DFT results

Compound	Space group	System	Theory	Result	experiment
BiSb3Te6	-	nanosheet	GGA-PBE	a-axis length 4.322 angstrom; b 24.63 angstrom; average nearest-neighbor distance ⟨dNN⟩ 2.869 angstrom; height difference Δz between the highest and lowest atoms 4.226 angstrom	-
Mg4SiGe	R-3m	under biaxial strain of -0.8% in the (0001) plane	GGA-PBE	a-axis length 4.481 angstrom; unit cell dimension c 22.18 angstrom; mass per unit volume 2.557 g/cm³; average nearest-neighbor distance ⟨dNN⟩ 2.748 angstrom; distance from germanium to the closest atom in its first coordination shell 2.752 angstrom; longest Ge bond length in the first coordination shell 2.779 angstrom	-
nickel phosphorus triselenide (NiPSe3)	R3	-	r2SCAN+rVV10	a-axis length 6.139 angstrom; unit cell dimension c 19.69 angstrom; mass per unit volume 5.063 g/cm³; average nearest-neighbor distance ⟨dNN⟩ 2.269 angstrom; distance from nickel to the closest atom in its first coordination shell 2.553 angstrom; longest Ni bond length in the first coordination shell 2.555 angstrom	-
LiCdCoF6	C2/c	-	PBE+U	a-axis length 5.106 angstrom; b 9.045 angstrom; unit cell dimension c 9.727 angstrom; lattice parameter β (conventional cell) 90.20 degrees	-
GeBiSb3Te7	P3m1	under biaxial strain of +3% in the (0001) plane	rev-vdW-DF2	a-axis length 4.455 angstrom; unit cell dimension c 22.98 angstrom; mass per unit volume 6.476 g/cm³; average nearest-neighbor distance ⟨dNN⟩ 3.076 angstrom; distance from tellurium to the closest atom in its first coordination shell 3.043 angstrom; longest Te bond length in the first coordination shell 3.286 angstrom	-
Pb4SiC3	P3m1	at 2 GPa	rev-vdW-DF2	a-axis length 3.679 angstrom; unit cell dimension c 13.84 angstrom; mass per unit volume 9.135 g/cm³; average nearest-neighbor distance ⟨dNN⟩ 2.265 angstrom; distance from carbon to the closest atom in its first coordination shell 1.752 angstrom; longest C bond length in the first coordination shell 2.602 angstrom	-
silver orthoborate (Ag3BO3)	R-3c	under biaxial strain of -0.75% in the (0001) plane	GGA-PBE	a-axis length 9.752 angstrom; unit cell dimension c 14.70 angstrom; mass per unit volume 6.296 g/cm³; average nearest-neighbor distance ⟨dNN⟩ 1.711 angstrom; distance from silver to the closest atom in its first coordination shell 2.141 angstrom; longest Ag bond length in the first coordination shell 2.141 angstrom	unstrained Ag3BO3 (R-3c): a = 9.878, c = 13.512 Å (diffraction)
PtAgCuIn	Pmmm	-	GGA-PBEsol	a-axis length 3.909 angstrom; b 3.933 angstrom; unit cell dimension c 4.095 angstrom; mass per unit volume 12.70 g/cm³; average nearest-neighbor distance ⟨dNN⟩ 2.772 angstrom	-